rhombohedral FeAu (space group R-3m, #166), nonmagnetic calculation by OFR2 → cell volume per atom 13.7 Å^3/atom
monoclinic C5H10N2Te2 (space group C2/c, #15), 6 GPa by r2SCAN+D3(BJ) → maximum first-shell bond length around tellurium 2.216 Å, relative change in volume ΔV/V0 -20.45 %
trigonal Li14MnCuO9 (space group P3, #143), ε_biax = +3% in the (0001) plane by DFT-r2SCAN (remark: doubtful: the cells may be in different spin or electronic states, so their differences needn't come from the stated change) → electronic density of states near the Fermi level (within about 0.4 eV) 0.197 states/eV per atom, spin polarisation near the Fermi level 18.97 %, largest on-site spin moment 3.776 Bohr magnetons, strain energy Es 4.224 meV atom⁻¹
K6ZnCdH10 (space group I-42m), +2% biaxial strain in the (001) plane, other dimensions held by HSE06@PBE → calculated bandgap 4.67 eV
tetragonal ScNbBi (space group I4/mmm, #139) by DFT-PBEsol → calculated bandgap 0.00 eV
monoclinic InSb3S2Te4 (space group Pm, #6), ε_biax = +2% in the (001) plane by HSE06+D3 → maximum first-shell bond length around indium 3.580 Å, out-of-plane strain ε⊥ for the (001) orientation -2.272 %
tetragonal Nb3As2 (space group P4/m, #83) by SevenNet-l3i5 (machine-learned potential) → Hill shear modulus 58.68 GPa, Young's modulus (Voigt–Reuss–Hill average) 157.5 GPa, C11 246.3 GPa, C12 129.9 GPa, C13 134.2 GPa, C33 211.4 GPa
SnPb3 (space group Pmmn), on the lattice of GePb3 by TPSS → electronic density of states near the Fermi level (within about 0.2 eV) 0.196 states/eV per atom
Fe7Mn (space group Pmmm) by DFT-r2SCAN → cell volume per atom 12.1 Å^3/atom
monoclinic YLuC3N6 (space group Cm, #8) by DFT-r2SCAN → cell volume per atom 12.4 Å^3/atom
tetragonal Mg2Pt2ZnIn (space group P-4m2, #115), 2 GPa by DFT (LDA) → cell volume per atom 18.7 Å^3/atom
tetragonal CBrN (space group I4mm, #107) by DFT (LDA) (remark: without LO-TO splitting) → highest-frequency Γ mode without LO–TO splitting 2206 1/cm [experiment: CBrN (Pmmn): highest zone-centre phonon 2190 cm⁻¹ (polycrystal, 78 K, Raman)]
hexagonal Ta4GaGeC2 (space group P-6m2, #187) by MACE-MPA-0 (machine-learned potential) → ΔEf -0.53 eV per atom
rhombohedral TiCuB (space group R-3m, #166) by DFT-r2SCAN → calculated density 5.832 g/cc, mean nearest-neighbour distance 2.179 Å, unit-cell edge length a 2.982 Å, lattice constant c 27.12 Å, smallest separation between any copper atom and another atom 2.489 Å
Ca2LaInS4 (space group Cmmm) by RPA@r2SCAN → energy relative to the P2/m ordering -14.09 meV atom⁻¹
SiO2 (space group Ia-3d), +1.5% biaxial strain in the (111) plane, other dimensions held by DFT-HSE06 → calculated bandgap 7.31 eV [experiment: unstrained SiO2 (quartz, P3121): band gap 9.0 eV (approximate)]
trigonal GeGaSbSe (space group P3m1, #156) by PET-OMat-S+D3(BJ) (machine-learned potential) → Hill shear modulus 21.98 GPa, Young's modulus (Voigt–Reuss–Hill average) 54.32 GPa, C11 84.16 GPa, C12 22.28 GPa, C13 19.35 GPa, C33 39.17 GPa
triclinic HfGe3O8 (space group P-1, #2), ordering with P-1 symmetry, 46% of pairs unlike by DFT-HSE06 → calculated bandgap 4.58 eV
B20 chromium monogermanide, (001) in-plane biaxial strain of -3%, no out-of-plane cell relaxation by rSCAN → electronic density of states near the Fermi level (within about 0.2 eV) 0.692 states/eV per atom, spin polarisation near the Fermi level 9.13 %, largest on-site spin moment 1.857 Bohr magnetons
tetragonal V2CrMo3Mn6 (space group I4mm, #107), 6 GPa by DFT-PBEsol → cell volume per atom 11.8 Å^3/atom
monoclinic LaBi4ScO9 (space group Cm, #8) by DFT-PBEsol → ΔEf -1.96 eV per atom
tetragonal Ta2Pt9Ni (space group P4/mmm, #123) by vdW-DF-cx (remark: doubtful: it includes the strain energy of another functional's geometry) → ΔEf -0.51 eV per atom
orthorhombic Bi2GeO5 (space group Cmc21, #36), uniaxial strain ∥ [010]: -3.6%, transverse dimensions constant by mBJ → calculated lowest direct band-gap energy E_dir 3.924 eV [experiment: Bi2GeO5 (orthorhombic, Cmc21): optical gap 3.35 eV (powder, nanostructure, from absorption edge near 370 nm, nanosheet microflowers, UV-vis diffuse reflectance)]
orthorhombic MnCo5Tl6 (space group Cmmm, #65) by DFT-r2SCAN (remark: doubtful: it relaxed to a cell whose proportions differ from the given one's by over 8%) → cell volume per atom 18.5 Å^3/atom
ilmenite-type ZnSnO3 (space group R-3), -3% uniaxial strain along [0001] by CHGNet 0.3.0 (machine-learned potential) → cell volume per atom 11.7 Å^3/atom
cubic Li3CdIr4Rh4Al4 (space group P-43m, #215) by DFT-r2SCAN → calculated density 11.06 g/cc, mean nearest-neighbour distance 2.553 Å, unit-cell edge length a 5.975 Å, avg. NN distance at the Li site (8 neighbors) 2.565 Å
Pb2Be2S3Se (space group R3m) by DFT-PBEsol → ΔEf -0.48 eV per atom
rhombohedral RuCuZn2 (space group R-3m, #166) by DFT-PBEsol → ΔEf 0.02 eV per atom
rhombohedral Sc3Ti2N4 (space group R-3m, #166) by DFT-PBEsol → softest optical mode frequency at q = 0 (negative if unstable) 97.01 1/cm
tetragonal Ba2SrSn2O7 (space group I4/mmm, #139) by DFT-PBEsol → ΔEf -2.42 eV per atom
rhombohedral KAsSeTe (space group R3m, #160) by DFT-HSE06 → calculated lowest direct band-gap energy E_dir 1.834 eV
orthorhombic In3S4 (space group Cmmm, #65), uniaxial strain ∥ [010]: -3%, transverse dimensions constant by DFT-r2SCAN → electronic density of states near the Fermi level (within about 0.2 eV) 0.133 states/eV per atom, stress along the uniaxial loading direction (positive for tension) -4.303 GPa